Computed values

* AlBaGe (P-6m2): PET-OMAD-S (machine-learned potential) (remark: without LO-TO splitting) highest phonon wavenumber at q = 0 (without LO–TO splitting) 337 cm⁻¹
* Ge₂Sc₂Te₅ (P-3m1), P-3m1 order with 0% unlike pairs: rev-vdW-DF2 formation energy per atom -0.6 eV per atom
* CdTe₂Zn (P3m1): PET-OMAD-S (machine-learned potential) formation energy per atom -0.4 eV per atom
* CdO₄Zn₃ (Amm2): rSCAN effective mass of electrons 0.15 m0
* perovskite CdO₃Sn, +0.75% uniaxial strain along [010]: GGA-PBE directional harmonic mean hole mass ⟨1/mh*⟩⁻¹ 2.082 m0, strain energy Es 0.347 meV per atom, σ (uniaxial, tension positive) 1.367 GPa
* ErGa₃ (Pm-3m), at 5 GPa: MACE-MPA-0 (machine-learned potential) cell volume per atom 18 Å3/atom [experiment: ErGa3 (Pm-3m) at ambient pressure: volume 18.67 Å³/atom (diffraction)]
* AgAl₂Cu (P3m1): MACE-MPA-0 (machine-learned potential) lowest zone-center optical phonon frequency (negative if imaginary) 70.47 cm⁻¹
* TiSn2SSe5 (P3m1), +3% uniaxial strain along [11-20]: r²SCAN+D3(BJ) computed band gap Eg 0.3 eV
* Sb2S2Te (I4/mmm): WC (remark: doubtful) average DOS within approximately ±0.2 eV of the Fermi level 0.150 states/eV per atom
* InTe (P6₃/mmc), +0.75% uniaxial strain along [11-20]: PBE+D3(BJ) mean ε_trans -0.187 %
* Mg2TaSb3O12 (Cmm2): MACE-MPA-0 (machine-learned potential) cell volume per atom 12 Å3/atom
* Ge₄NbTi₃ (Pmmm): PET-OMat-S (machine-learned potential) cell volume per atom 16 Å3/atom
* GeO₄Si (P2₁/c), +1% uniaxial strain along [010]: PW91 (remark: doubtful: the differences between the cells may be largely numerical noise or rounding) effective mass of electrons 0.36 m0
* Nb₂O₆Pb (R3): GGA-PBE (remark: doubtful) effective mass of electrons 5.83 m0
* MoSi₆W₂ (C222), +1.5% uniaxial strain along [100]: GGA-PBE strain energy Es 3.371 meV per atom, σ (uniaxial, tension positive) 5.221 GPa
* Al₂LaO₆Y (Imm2): HSE06@PBE computed minimum direct band gap 6.007 eV